DFT results

| formula | symmetry | case | theory | remark | result | experimental value |
|---|---|---|---|---|---|---|
| NiRh3Co4 | P4mm | -0.75% strain applied along the [110] axis | GAM | - | magnetic moment 1.31 Bohr magnetons per atom | - |
| CoCuAs | P4/nmm | - | hybrid DFT (HSE06) | doubtful: it includes the strain energy of another functional's geometry | formation enthalpy -0.12 eV atom⁻¹ | - |
| ZrV2C | Cmcm | - | DFT (PBEsol) | - | mean atomic volume 12.5 Å3/atom | - |
| TiTaCr | Imma | - | hybrid DFT (HSE06) | - | ΘD (elastic) 345.3 K | - |
| PtPd2NiGe4 | Pm | +4.5% strain applied along the [001] axis | DFT (r2SCAN) | - | average DOS within approximately ±0.2 eV of the Fermi level 0.325 states/eV per atom; ΔE vs. the undeformed cell 11.42 meV per atom; tension-positive uniaxial stress 5.122 GPa | - |
| Sr5N2SeS | Cm | - | GLLB-SC | - | hole effective mass (harmonic mean over directions) 2.416 m₀ | - |
| Cs3RhCl6 | R-3 | - | optB88-vdW | - | average electron effective mass 1.21 m₀ | - |
| CuTi4Al5 | P4/mmm | +1.5% shear strain between [001] and [110] | DFT (r2SCAN) | - | average nearest-neighbor distance ⟨dNN⟩ 2.728 Å; shortest Al nearest-neighbour distance 2.545 Å; maximum first-shell bond length around aluminum 2.872 Å | - |
| YGaSnSi | P4/mmm | - | DFT (r2SCAN) | - | formation enthalpy -0.38 eV atom⁻¹ | - |
| WPt3Se8 | C2/m | - | r2SCAN+rVV10 | - | mean atomic volume 21.6 Å3/atom | - |
| Ba2Pt2Pd2P3 | I-4m2 | in the unit cell of Ca2Pt2Pd2P3 | TASK | - | average DOS within approximately ±0.2 eV of the Fermi level 0.404 states/eV per atom | - |
| Al3Ga3S6TeSe2 | Cm | +3% equibiaxial strain in (001) | hybrid DFT (HSE06) | - | average electron effective mass 0.28 m₀ | - |
| ZnAl4As4S | R3m | -3.6% equibiaxial strain in (0001) | MACE-MPA-0+D3(BJ) (machine-learned potential) | - | ΔE vs. the undeformed cell 29.23 meV per atom; average in-plane stress (tensile positive) -6.031 GPa | - |
| In4Al3As4P3 | R3m | - | DFT (r2SCAN) | - | average electron effective mass 0.09 m₀ | - |
| TiPt2CoGe2 | P-6m2 | under 9 GPa | DFT (r2SCAN) | doubtful | mean atomic volume 14.0 Å3/atom | - |
| C8O4Se2 | Pnnm | - | HSE06+D3 | doubtful: it relaxed to a cell whose proportions differ from the given one's by over 8% | mean atomic volume 15.8 Å3/atom | volume = 15.39 Å³/atom (diffraction) |